Calculated properties

Ba4Ta2O9 (P63/m), Sr substituting for Ta, 1 in 4 / r2SCAN / net spin moment of the cell: 3 μB / largest spin moment on one atom: 0.951 μB
CaPdAuAg (I-4m2), Co substituting for Au, 1 in 8 / r2SCAN / lattice constant a: 4.221 Å / lattice constant c: 8.360 Å / mean distance from the doped site to its 12 nearest neighbours: 2.933 Å / change in volume per atom: -0.449 %
PtNi₃Al₄ (I4/mmm, No. 139), tin replacing aluminum (Sn_Al), 1 out of 16 / r2SCAN / density of states within about 0.4 eV of the Fermi level: 0.409 states/eV per atom
LaCuGa₃ (I4mm, No. 107), (100) facet, film thickness 4.2 Å / PBEsol / work function: 4.1 eV
Sr2SbSnAs (P-1), Ge substituting for As, 1 in 6 / PBEsol / substitution energy: 1.8 eV
chalcopyrite CdGeP2 (I-42d) / HSE06 / volume: 22 Å³/atom; vs measured: volume 22.15 Å³/atom (diffraction)
SrTe₂ (C2/c, No. 15) / HSEsol / calculated band gap: 0.7 eV
Mo₂Si₃C₅ (Imm2, No. 44), (010) facet, film thickness 22.9 Å / HSE12s / work function: 5.2 eV
W₂Co (I4/mcm, No. 140), (101) facet, film thickness 11.1 Å / r2SCAN / work function: 4.7 eV
La₄YSe₅ (I4/m, No. 87), (001) facet, film thickness 9.0 Å / r2SCAN / mean distance to the nearest neighbour: 2.907 Å / distance between the film's outermost nuclei: 6.424 Å / shortest distance between two atoms: 2.724 Å
Ba₅CrN₅ (C2/m, No. 12), silicon replacing nitrogen (Si_N) (site 1 of 3), 1 out of 20 / r2SCAN+rVV10+SOC / calculated gap between filled and empty levels: 0.000 eV
alpha-NbPd₃, silicon replacing palladium (Si_Pd) (site 2 of 2), 1 out of 27 / PBEsol / density of states within about 0.4 eV of the Fermi level: 0.563 states/eV per atom
CaPt₂AlGe (P4/nmm, No. 129) / r2SCAN / lattice constant a: 4.176 Å / lattice constant c: 10.65 Å / density: 9.471 g/cm³ / mean distance to the nearest neighbour: 2.641 Å / shortest distance between two atoms: 2.481 Å
BaPtGa₃, (100)-cut slab, thickness ≈ 11 Å, In substituted for the outermost Ga / PBEsol / mean distance to the nearest neighbour: 2.722 Å / height between the outermost atoms: 11.22 Å / distance from a replaced site to the nearest atom of the rest of the film: 2.613 Å
Cr₃Rh₄ (I4/mmm, No. 139), (100) facet, film thickness 5.3 Å / r2SCAN+rVV10 (remark: doubtful: the cells may differ in a second way, such as a distortion that only some of them made, so their differences needn't come from the stated change) / work function: 4.8 eV
Ag2CdSiSe2Te2 (C2) / rev-vdW-DF2 / calculated widest gap near the Fermi level: 0.285 eV / calculated gap between filled and empty levels: 0.285 eV